Simulation summary

- orthorhombic BaYAlO4 [Imma]: HSE06 ΔE_f -3.0 eV atom⁻¹
- hexagonal CsCuSe [P6_3/mmc]: LDA ΔE_f -0.7 eV atom⁻¹
- monoclinic Bi4Sb3Se [Pm]: LDA ΔE_f 0.0 eV atom⁻¹
- CsCl-type YSb [Pm-3m]: HSE06 ΔE_f -1.0 eV atom⁻¹; vs experiment: YSb (Fm-3m): formation enthalpy -249.3 kJ/mol (powder, high-temperature direct synthesis calorimetry)
- YNiLi [Pmma]: TM ΔE_f -0.1 eV atom⁻¹
- orthorhombic Pd5Sn [Pmmn]: PBEsol ΔE_f -0.4 eV atom⁻¹
- Mo4IrRhCu2 [P4/mmm]: PBEsol ΔE_f 0.1 eV atom⁻¹
- orthorhombic Ir2PtMn [Pmmm]: PBEsol ΔE_f -0.1 eV atom⁻¹
- tetragonal Ta2Pt [I4/mmm]: vdW-DF-C09 ΔE_f -0.4 eV atom⁻¹
- MgPd2Ag [F-43m]: PBEsol ΔE_f -0.3 eV atom⁻¹
- BiOBr, two-dimensional crystal: PBEsol ΔE_f -1.2 eV atom⁻¹
- rhombohedral HgZn4S2Te3 [R3m]: BEEF-vdW ΔE_f -0.4 eV atom⁻¹
- Na3AsSe3 [R3c]: optB88-vdW (remark: doubtful: it includes the strain energy of another functional's geometry) ΔE_f -0.8 eV atom⁻¹
- monoclinic SrCaPd2In4Si2 [C2]: r2SCAN+SOC (remark: doubtful: it includes the strain energy of another functional's geometry) ΔE_f -0.5 eV atom⁻¹
- trigonal Cd6S5Se [P31m]: r2SCAN ΔE_f -0.8 eV atom⁻¹
- Zn6SSe4Te [P3m1]: MACE-MPA-0 (machine-learned potential) ΔE_f -0.7 eV atom⁻¹
- triclinic Ta2Al2O2BrCl7 [P1]: LDA (remark: doubtful: it includes the strain energy of another functional's geometry) ΔE_f -1.9 eV atom⁻¹
- rhombohedral V4TiC5 [R-3m]: r2SCAN ΔE_f -0.7 eV atom⁻¹
- Ti5Co3 [P4/mmm]: MS1 (remark: doubtful: it includes the strain energy of another functional's geometry) ΔE_f -0.4 eV atom⁻¹
- trigonal LaAlSi2 [P-3m1]: HSE06 ΔE_f -0.6 eV atom⁻¹
- rhombohedral Ga13P2 [R-3m]: r2SCAN ΔE_f 0.0 eV atom⁻¹
- TiTa2NbO8 [C222]: r2SCAN ΔE_f -2.9 eV atom⁻¹
- orthorhombic Ti2RhAl3 [Cmmm]: N12 (remark: doubtful: it includes the strain energy of another functional's geometry) ΔE_f -0.6 eV atom⁻¹
- Zn2HfGeO6 [R3]: PBEsol ΔE_f -2.2 eV atom⁻¹
- orthorhombic Co8InGeAl6 [Fmmm]: optPBE-vdW (remark: doubtful: it includes the strain energy of another functional's geometry) ΔE_f -0.4 eV atom⁻¹
- tetragonal Ga4SbSe3 [I4/mmm]: r2SCAN ΔE_f -0.3 eV atom⁻¹
- cubic Zr4Ni5Pt3Sn4 [P-43m]: HSE06 (remark: doubtful: it includes the strain energy of another functional's geometry) ΔE_f -0.7 eV atom⁻¹
- orthorhombic Fe5Zn2Si [Cmmm]: HSE06 (remark: not the ground state; doubtful: it includes the strain energy of another functional's geometry) ΔE_f 0.0 eV atom⁻¹
- PdNi2Ge4 [R-3m]: r2SCAN ΔE_f -0.2 eV atom⁻¹
- tetragonal Ni5PbAs [P4/mmm]: HSE06 ΔE_f -0.1 eV atom⁻¹
- cubic TaZn2 [Fd-3m]: r2SCAN ΔE_f -0.2 eV atom⁻¹
- tetragonal BaAu3Ge [I4mm]: MS-B86bl (remark: doubtful: it includes the strain energy of another functional's geometry) ΔE_f -0.6 eV atom⁻¹